Calculated properties

We ran r2SCAN on the manganese iron fluoride Mn3FeF10 (space group #14) and found that its total magnetic moment per atom is 1.36 μ_B/atom.
In the lab, Al2Cu (I4/mcm) shows a volume of 14.96 Å³/atom (diffraction). When Al2Cu (space group I4/mmm) is calculated with PET-MAD-S 1.6 (machine-learned potential), the cell volume per atom is 14.1 A^3/atom.
We ran PBEsol on LuTi2S4I (space group #123) and found that its density of electronic states g(E) within roughly 0.2 eV on either side of the Fermi level is 0.474 states/eV per atom.
When Na4Fe4PAs3 (space group #25) is calculated with PET-OMat-S (machine-learned potential), the cell volume per atom is 17.6 A^3/atom.
We ran r2SCAN on the cadmium actinium mercury germanide CdAc4HgGe2 (space group #166) and found that its crystal density is 9.042 g cm⁻³, its mean distance to the closest neighbouring atom is 3.428 Å, its unit-cell edge length a is 5.620 Å, its lattice constant c is 27.52 Å and its avg. NN distance at the Cd site (14 neighbors) is 3.671 Å.
When GeSiO4 (space group #5) (biaxially strained by +1.6% in the (001) plane, cell otherwise fixed) is calculated with PBE, the conduction-band effective mass is 0.60 m₀.
We ran r2SCAN+D3(BJ) on osmium tetraoxide (OsO4) (space group #15) (remark: doubtful) and found that its mean distance to the closest neighbouring atom is 1.710 Å and its avg. NN distance at the Os site (4 neighbors) is 1.710 Å.
When the scandium chromium silicide ScCrSi3 (space group #65) is calculated with PBE, the cell volume per atom is 16.1 A^3/atom.
We ran PBEsol+U on the cobalt tungsten molybdenum oxide Co2WMoO8 (space group #3) (-3.6% uniaxial deformation along [100]) and found that its total magnetic moment per atom is 0.50 μ_B/atom.
We ran PBE on the chromium tungsten molybdenum nitride Cr2WMoN4 (space group #156) (-1% equibiaxial strain in (0001)) and found that its strain perpendicular to the (0001) plane is 0.491 %.
We ran r2SCAN on Sn3Ge4Si3 (space group Cm) (-3% biaxial strain in the (001) plane) and found that its density of electronic states g(E) within roughly 0.2 eV on either side of the Fermi level is 0.086 states/eV per atom, its energy difference ΔE with respect to the unstrained lattice is 20.05 meV per atom and its mean in-plane stress σ_∥ (positive = tensile) is -4.123 GPa.
We ran PBEsol on marcasite-type ruthenium diarsenide (space group #58) (+0.75% uniaxial deformation along [010]) and found that its directionally averaged hole effective mass (harmonic mean) is 0.282 m₀, its energy difference ΔE with respect to the unstrained lattice is 0.998 meV per atom and its σ (uniaxial, tension positive) is 2.667 GPa.
Experiment gives Co (Fm-3m) a Debye temperature of 410 K (cubic). Experiment gives Co (P63/mmc) a longitudinal speed of sound of 5.732 km/s. Experiment gives Co (hcp, P63/mmc) a transverse speed of sound of 3037 m/s (polycrystal). When Co (space group Fm-3m) is calculated with MACE-MPA-0 (machine-learned potential), the aggregate compressional wave velocity V_P is 6.218 km/s, the transverse wave speed c_T in a polycrystalline solid is 3.429 km/s and the θ_D from the mean sound velocity is 513.1 K.
When a 2D sheet of carbon (C) (strained +2.4% along both in-plane axes) is calculated with SCC-DFTB+LJ (tight binding) (remark: without LO-TO splitting), the highest Γ-point phonon frequency is 1590 cm^-1.
Measurements on NiPS3 (C2/m) find an ordered moment of 1.05 μB (for Ni, by neutron diffraction). We ran PBE on NiPS3 (space group C2/m) (remark: not the ground state) and found that its density of electronic states g(E) within roughly 0.2 eV on either side of the Fermi level is 0.273 states/eV per atom, its spin polarization P close to the Fermi level is -1.93 % and its maximum local spin moment is 1.216 μ_B.
When AlB3As4 (space group #12) is calculated with r2SCAN+D3(BJ), the average As-site bond length (first coordination sphere) is 2.100 Å.
We ran SevenNet-0 (machine-learned potential) on 4H-zinc monoselenide (+2.4% equibiaxial strain in (0001)) and found that its energy difference ΔE with respect to the unstrained lattice is 8.996 meV per atom and its mean in-plane stress σ_∥ (positive = tensile) is 2.453 GPa.
In experiments on HfN (Fm-3m), the volume is 11.53 Å³/atom (diffraction). We ran MACE-MPA-0 (machine-learned potential) on B1 hafnium(III) nitride and found that its cell volume per atom is 11.6 A^3/atom.
We ran r2SCAN on the chromium niobium telluride CrNbTe4 (space group #65) and found that its calculated band gap is 0.00 eV.
When the lithium carbide LiC (space group #71) (+3% uniaxial deformation along [001]) is calculated with PBE, the largest Li–ligand distance in the first coordination shell is 2.632 Å and the strain averaged over the two transverse directions is -0.403 %.
We ran LDA on YZn3PAs2 (space group #187) (+1.5% equibiaxial strain in (11-20)) and found that its cell volume per atom is 25.0 A^3/atom.
We ran MS2 on PtAl4 (space group Ccce) and found that its density of electronic states g(E) within roughly 0.2 eV on either side of the Fermi level is 0.312 states/eV per atom.
We ran PBE on L21 TiCo2Mn (under +1.2% shear between [110] and [001]) and found that its density of electronic states g(E) within roughly 0.2 eV on either side of the Fermi level is 0.486 states/eV per atom, its average band velocity magnitude at E_F is 2.985 10⁵ m/s, its spin polarization P close to the Fermi level is 59.75 %, its maximum local spin moment is 3.114 μ_B, its energy difference ΔE with respect to the unstrained lattice is 0.595 meV per atom and its σ_shear is 1.254 GPa.
When the barium aluminum lead oxide BaAl2PbO6 (space group #155) is calculated with MS2 (remark: doubtful: it includes the strain energy of another functional's geometry), the E_f is -2.38 eV per atom.